Calculated properties

Zr2MnIr2CuAl2 (P-4m2), P-4m2 order with 33% unlike pairs by PET-OMat-S (machine-learned potential) => E − E(P$\bar{4}$m2 order, 100% unlike pairs) 79.72 meV/atom
Sc4Al3N7 (R3m) by r²SCAN => formation enthalpy -1.79 eV per atom
cubic Fe$_{7}$Mn (Fm$\bar{3}$m, #225) by r²SCAN => magnetic moment 2.92 μB per atom
monoclinic C$_{7}$H$_{3}$IN$_{4}$ (P2$_{1}$, #4), external pressure of 4.5 GPa by r2SCAN+D3(BJ) => volume per atom 10.8 Å³/atom [experiment: C7H3IN4 (P21) at ambient pressure: volume 13.22 Å³/atom (100 K, diffraction)]
tetragonal MgCu$_{2}$Sr$_{2}$O$_{2}$Se$_{2}$ (I4/mmm, #139) by r²SCAN => volume per atom 16.8 Å³/atom
orthorhombic ordered In$_{0.25}$Al$_{0.75}$As (Fmmm, #69) by r²SCAN => DOS within ~0.4 eV of E$_{F}$ 0.382 states/eV per atom
C12H8AuN5O3 (C2), -1.5% biaxial strain in the (001) plane by r2SCAN+D4+SOC => volume per atom 11.1 Å³/atom
trigonal Zr$_{2}$HfSe$_{6}$ (P$\bar{3}$1c, #163) by r2SCAN+D3(BJ) => volume per atom 25.4 Å³/atom